When CrPt5 [Pm] (+2.4% uniaxial strain along [010]) is calculated with MS-PBEl, the net spin moment is 0.00 Bohr magnetons per atom.

We ran vdW-DF-cx on CuMn2NbO6 [R3, No. 146] and found that its net spin moment is 0.20 Bohr magnetons per atom.

We ran DFT (r2SCAN) on Sc2FeCo3 [R-3m, No. 166] (biaxially strained by +0.8% in the (0001) plane) and found that its net spin moment is 0.85 Bohr magnetons per atom.

When VOF2 [Imm2, No. 44] (up-up-down-down spin configuration) is calculated with r2SCAN+D3(BJ), the net spin moment is 0.00 Bohr magnetons per atom.

We ran DFT-PBEsol on RuGaCl6 [R-3, No. 148] and found that its net spin moment is 0.12 Bohr magnetons per atom.

When Ba2Mg4CoPt [Amm2] (Amm2 order with 67% unlike pairs) is calculated with hybrid DFT (HSE06), the net spin moment is 0.21 Bohr magnetons per atom.

We ran DFT-PBEsol on MnNi5Cu2 [I4/mmm] (at 8 GPa) and found that its net spin moment is 0.58 Bohr magnetons per atom.

When TiCo7 [Fm-3m, No. 225] is calculated with DFT-PBEsol, the net spin moment is 1.06 Bohr magnetons per atom.

We ran rMS-RPBEl on Co2PtNi [Pmma, No. 51] (at a pressure of 8 GPa) and found that its net spin moment is 1.16 Bohr magnetons per atom.

When KAgMnCl6 [P312, No. 149] is calculated with hybrid DFT (HSE06), the net spin moment is 0.33 Bohr magnetons per atom.

We ran HISS on MnB [I41/amd] and found that its net spin moment is 1.72 Bohr magnetons per atom. When MnB (Pnma) is measured, the saturation moment per atom is 0.96 μB (extrapolated to 0 K).

When ErZrCo2 [Fm-3m, No. 225] is calculated with DFT-PBEsol, the net spin moment is 0.92 Bohr magnetons per atom.

We ran DFT (LDA) on CuMoF6 [R-3, No. 148] and found that its net spin moment is 0.12 Bohr magnetons per atom.

When K2CoTe2 [Ibam] (spins alternating (010) planes) is calculated with BLYP, the net spin moment is 0.00 Bohr magnetons per atom.

When Gd6TaO12 [R-3, No. 148] is calculated with hybrid DFT (HSE06), the net spin moment is 2.16 Bohr magnetons per atom.

When FeTi2BiO6 [I4mm, No. 107] is calculated with DFT-PBEsol, the net spin moment is 0.36 Bohr magnetons per atom.

When Fe2Pt [P-3m1, No. 164] is calculated with DFT (r2SCAN), the net spin moment is 2.21 Bohr magnetons per atom.

We ran DFT-PBEsol on Cr5NiSe8 [P2/m, No. 10] (using the Cr5NiS8 cell parameters) and found that its net spin moment is 0.49 Bohr magnetons per atom.

When NiAgF4 [C2/m, No. 12] (using the PdAgF4 cell parameters) is calculated with DFT (r2SCAN), the net spin moment is 0.17 Bohr magnetons per atom.

We ran hybrid DFT (HSE06) on Hf2MnFeIr2Al2 [P-4m2, No. 115] (remark: doubtful: the run may have ended in a false, metastable or unconverged electronic or spin state) and found that its net spin moment is 0.12 Bohr magnetons per atom.

We ran LDA (VWN) on UFe2Si2 [I4/mmm, No. 139] and found that its net spin moment is 0.00 Bohr magnetons per atom.

When CrSb2 [Pnn2] (-1% uniaxial strain along [100]) is calculated with DFT (LDA), the net spin moment is 0.00 Bohr magnetons per atom. As measured, unstrained CrSb2 (I4/mcm) has a saturation moment per atom of 0.4 μB (saturation moment).

When VFeAs2 [Pmc21, No. 26] (up-up-down-down spin configuration) is calculated with DFT-PBEsol, the net spin moment is 0.00 Bohr magnetons per atom.

When hcp Co [P63/mmc, No. 194] (uniaxial [1-100] strain of -0.8%) is calculated with hybrid DFT (HSE06), the net spin moment is 1.85 Bohr magnetons per atom. Experimentally, unstrained Co (hexagonal, P63/mmc) has a saturation moment per atom of 1.715 μB (near 0 K).